Crystal	Space group	Case	Method	Remark	Result	experimental value
triclinic CaMg3Nb2N6	P1	-	PBEsol	-	hole mass (harmonic mean over directions) 0.661 m_e; shear modulus (Hill average) 61.92 GPa; Young's modulus (Hill average) 162.3 GPa; highest zone-centre vibration of the computed cell 795.5 cm⁻¹; energy of mixing from Ca2NbN3 and Mg2NbN3 in the C2/c structure 30.05 meV/atom; Poisson's ratio (Hill average) 0.310	-
scheelite-type TmVO4	-	-	PBEsol	-	volume 11.4 Å³ per atom	TmVO4 (I41/amd): volume = 12.66 Å³/atom (diffraction)
Ti2Co2NiSi4	P-3m1	(11-20) surface, 7.6 Å film	OFR2	doubtful: it includes the strain energy of another functional's geometry	surface energy 1.94 J/m²	-
ScHf2Zr3N6	C2/m	(010) surface, 9.6 Å film	HISS	-	work function 2.66 eV	-
rhombohedral Mg3AuZn8	R3m	-	HSE06	-	energy of formation -0.13 eV per atom	-
trigonal NbWTe4	P-3m1	neutral Nb monovacancy (V_Nb), 48-atom supercell, referenced to the pure elements	rev-vdW-DF2	doubtful: it includes the strain energy of another functional's geometry	defect formation energy 2.18 eV	-
monoclinic TiSnSe4	P2/c	-	LDA	-	density of states within about 0.4 eV of the Fermi level 0.300 states/eV per atom	-
(100)-oriented tetragonal Sc2CuGa2 surface	P4/mbm	film thickness 12.9 Å	r²SCAN	-	mean distance to the nearest neighbour 2.614 Å; distance between the film's outermost nuclei 11.93 Å; shortest distance between two atoms 2.460 Å	-
wolframite InNbO4	-	La-for-Nb substitution (La_Nb), 1 out of 4	AM05	doubtful: it includes the strain energy of another functional's geometry	substitution energy 4.17 eV	-
Pd2GeO6	-	neutral O monovacancy (V_O) (next to 2 Ge and 1 Pd) in a sheet, 27-atom supercell	r²SCAN	doubtful	ionization potential 6.98 eV	-
CsC2N2I3	Pmmn	-	DD-RSH-CAM	-	calculated widest gap near the Fermi level 5.741 eV; calculated gap between filled and empty levels 5.741 eV	-
(110)-oriented cubic Sr2AuSb surface	Fm-3m	film thickness 8.2 Å	HSE06	-	mean distance to the nearest neighbour 3.329 Å; distance between the film's outermost nuclei 5.668 Å; shortest distance between two atoms 3.271 Å	-
TaMoTe4	-	I-for-Te substitution (I_Te) (site 2 of 4) in a sheet, 1 out of 24	r²SCAN	-	substitution energy -0.12 eV	-
tetragonal Al5N4P	I-4m2	neutral N monovacancy (V_N) (site 1 of 2), 50-atom supercell	PBEsol	-	density of states within about 0.4 eV of the Fermi level 0.117 states/eV per atom	-
monoclinic CsC2O2	C2/m	B-for-C substitution (B_C), 1 out of 16	MACE-MPA-0 (machine-learned potential)	-	substitution energy -0.88 eV	-
In2SSe2	-	sheet	HSE06	-	ionization potential 6.76 eV	-
VRuCoGa	P4mm	-	PBEsol	-	volume 12.4 Å³ per atom	-
monoclinic HfTiZr2O2	Pm	-	RPA@r2SCAN	-	energy of mixing from HfZrO and TiZrO in the P3m1 structure 2.370 meV/atom	-
(11-20)-oriented rhombohedral CaSb surface	R3m	film thickness 4.8 Å	HSE06	-	calculated smallest direct gap 0.952 eV	-
Si2CGe	Cm	Ga substituting for Si (site 4 of 6), 8.33% Ga	r²SCAN	-	lattice constant a 12.82 Å; lattice constant b 3.447 Å; lattice constant c 8.579 Å; mean distance from the doped site to its 2 nearest neighbours 2.096 Å; change in volume per atom 0.377 %	-
PuBi	Fm-3m	(110) surface, 13.4 Å film	PBEsol+SOC	not the ground state	work function 3.65 eV	-
monoclinic VTeI	P21/m	sheet, 1-layer slab	HSEsol	-	calculated band gap 1.07 eV	-
hexagonal GeSb4Te7	P-3m1	Mo substituting for Sb (site 2 of 2), 1 in 12	LDA	-	calculated gap between filled and empty levels 0.085 eV	-
tetragonal TaCu	P4/nmm	-	r²SCAN	-	density of states within about 0.2 eV of the Fermi level 0.728 states/eV per atom; mean Fermi velocity 4.666 10⁵ m/s	-